cubic ZrSc (Pm-3m, no. 221) by r2SCAN meta-GGA => volume 23.6 Å^3/atom
monoclinic RuCoS4 (P21/c, no. 14) by r2SCAN meta-GGA => volume 14.6 Å^3/atom
rhombohedral RbHTe (R3m, no. 160) by DFT (PBEsol) => volume 33.1 Å^3/atom
orthorhombic In2Sr3P4 (Pnnm, no. 58) by r2SCAN+rVV10 => volume 26.6 Å^3/atom
SnTaS2 (P-6m2) by r2SCAN meta-GGA => volume 21.0 Å^3/atom [lab value: SnTaS2 (P63/mmc): volume = 20.49 Å³/atom (diffraction)]
orthorhombic SnInAg (Fmmm, no. 69) by r2SCAN meta-GGA => volume 23.1 Å^3/atom
Na4Ti5O12 (P-3) by r2SCAN meta-GGA => volume 11.1 Å^3/atom [lab value: Na4Ti5O12 (P3): volume = 11.15 Å³/atom (295 K, diffraction)]
tetragonal PdLi2H4 (I4/mmm, no. 139) by r2SCAN meta-GGA => volume 9.4 Å^3/atom
YSc2B2N3 (Cmmm) by DFT (PBEsol) => volume 10.9 Å^3/atom
orthorhombic BaH2SI2 (Pnma, no. 62) by r2SCAN meta-GGA => volume 29.2 Å^3/atom
cubic Be26UTh (F432, no. 209) by r2SCAN meta-GGA => volume 9.7 Å^3/atom
trigonal LaBa2N2H (P-3m1, no. 164) by HSE06 hybrid DFT => volume 21.6 Å^3/atom
KInO2 (Fd-3m) by r2SCAN meta-GGA => volume 14.2 Å^3/atom
tetragonal Pb2TlLa (P4/mmm, no. 123) by r2SCAN meta-GGA => volume 29.7 Å^3/atom
Zn2PoO3Br2 (Pccn) by r2SCAN+rVV10 => volume 19.7 Å^3/atom
PdCuAl4 (P4/mmm) by r2SCAN meta-GGA => volume 16.4 Å^3/atom
trigonal BeLiGe2P (P3m1, no. 156) by r2SCAN meta-GGA => volume 16.3 Å^3/atom
orthorhombic RbN3 (Immm, no. 71) by r2SCAN+rVV10 => volume 21.2 Å^3/atom
trigonal SnBr2 (P-3m1, no. 164) by r2SCAN+rVV10 => volume 33.8 Å^3/atom
orthorhombic AlNaI4 (Pmn21, no. 31) by r2SCAN+rVV10 => volume 40.0 Å^3/atom [lab value: AlNaI4 (Pnma): volume = 41.29 Å³/atom (diffraction)]
tetragonal Os2CaSi2 (I4/mmm, no. 139) by r2SCAN+rVV10 => volume 16.8 Å^3/atom
tetragonal OsNb2Zr (P42/mmc, no. 131) by DFT-LDA => volume 17.1 Å^3/atom
Zr2MoTc (Fm-3m) by r2SCAN meta-GGA => volume 18.0 Å^3/atom
hexagonal Dy3Al3O11C (P63/mcm, no. 193), no spin by r2SCAN meta-GGA => volume 10.7 Å^3/atom
CaInCl4 (C2/m) by r2SCAN+rVV10 => volume 28.4 Å^3/atom
tetragonal HfPbO3 (P4mm, no. 99) by r2SCAN meta-GGA => volume 14.3 Å^3/atom [lab value: HfPbO3 (Pbam): volume = 14.10 Å³/atom (100 K, diffraction)]
hexagonal In2Mg3B2 (P-6m2, no. 187) by r2SCAN meta-GGA => volume 16.8 Å^3/atom
trigonal SnSb (P-3m1, no. 164) by r2SCAN+rVV10 => volume 28.9 Å^3/atom [lab value: SnSb (Fm-3m): volume = 28.79 Å³/atom (diffraction)]
NaI (R-3m) by r2SCAN+rVV10 => volume 32.7 Å^3/atom [lab value: NaI (Fm-3m): volume = 33.90 Å³/atom (diffraction)]
hexagonal Ga2Sr2I (P63/mmc, no. 194) by r2SCAN+rVV10 => volume 30.2 Å^3/atom
hexagonal Ba3IrC3N3 (P63/m, no. 176) by r2SCAN meta-GGA => volume 21.6 Å^3/atom
TaGa3 (I4/mmm) by DFT (PBE) => volume 16.1 Å^3/atom [lab value: volume = 16.05 Å³/atom (diffraction)]